DFT results

| Formula | Symmetry | Case | Theory | Remark | Result | lab value |
|---|---|---|---|---|---|---|
| Ge<sub>5</sub>C<sub>3</sub> | P-43m, #215 | - | PW91 | - | bulk elastic modulus 103 GPa | - |
| cubic SrTiO<sub>3</sub> | Pm-3m, #221 | - | PBEsol | - | mass per unit volume 5.166 g/cm³; average nearest-neighbour interatomic distance 2.108 angstrom; lattice parameter a 3.893 angstrom; average distance from the Sr site to its 12 nearest neighbors 2.752 angstrom | density = 5.13 g/cm³ (specific gravity), a = 3.905 Å |
| Ga<sub>2</sub>PAs | P3m1, #156 | P3m1 order with 33% unlike pairs | PBEsol | - | calculated bandgap energy 1.19 eV | Ga2PAs (alloy, F-43m): band gap = 2.0 eV (300 K) |
| NaLaTi<sub>2</sub>O<sub>6</sub> | P4/mmm, #123 | - | WC | - | average electron effective mass 0.59 mₑ | - |
| NaClF<sub>2</sub> | R-3m, #166 | - | PET-MAD-S 1.6 (machine-learned potential) | - | formation enthalpy -1.59 eV/atom | - |
| NbMo | Cmm2, #35 | -1.5% biaxial strain in the (001) plane | PBEsol | - | atomic volume 16.1 Å3/atom | - |
| In<sub>2</sub>SeS | - | atomically thin sheet | LDA | without LO-TO splitting | highest Γ-point phonon frequency 283 1/cm | - |
| Al<sub>3</sub>P<sub>2</sub>As | P3m1, #156 | - | PBE | - | formation enthalpy -0.57 eV/atom | - |